Calculated properties

| Crystal | Space group | System | Functional | Theoretical band gap [eV] | experimental value |
|---|---|---|---|---|---|
| Ni3Fe | I4/mmm | - | PW91 | 0.0 | - |
| ordered Sn0.25Ge0.75O2 | Cmmm | - | PBE0@PBE | 3.3 | - |
| ZrPd3Si2Ge2 | Pm | - | TPSS | 0.0 | - |
| MoSSe | P63mc | - | r2SCAN+D3(BJ)-ATM | 1.0 | MoSSe (Janus 1H monolayer, P3m1): optical gap 1.75 eV (monolayer, 77 K, photoluminescence) |
| BaPbV2Se6 | P-6m2 | - | DFT-PBEsol | 0.0 | - |
| TiSiO4 | I-4 | - | revPBE | 4.0 | - |
| ordered Sc0.8Al0.2N | Immm | - | mBJ | 1.2 | - |
| TiSi2C3 | P63mc | - | DFT-HSE06 | 1.9 | - |
| ZrPtS4 | P2/c | - | HSE06@PBE | 1.6 | - |
| Cd2ZnS2Se | P3m1 | - | HSE06@PBE | 1.4 | - |
| PtCu3Al8 | C222 | - | DFT-PBE | 0.0 | - |
| GeZrBi2Br2 | - | nanosheet, at the lattice parameters of HfZrBi2Br2 | DFT-PBE | 0.0 | - |
| InGa2AlO6 | Cm | +2% biaxial strain in the (010) plane | HSE06@PBE | 3.5 | - |
| ordered WSe1.5S0.5 | - | nanosheet | GFN1-xTB (tight binding) | 2.1 | - |
| ordered CdS0.5Se0.5 | Pmn21 | - | SCAN | 1.0 | - |
| anatase TiO2 | I41/amd | - | DFT-PBE | 2.2 | band gap 3.2 eV (anatase) |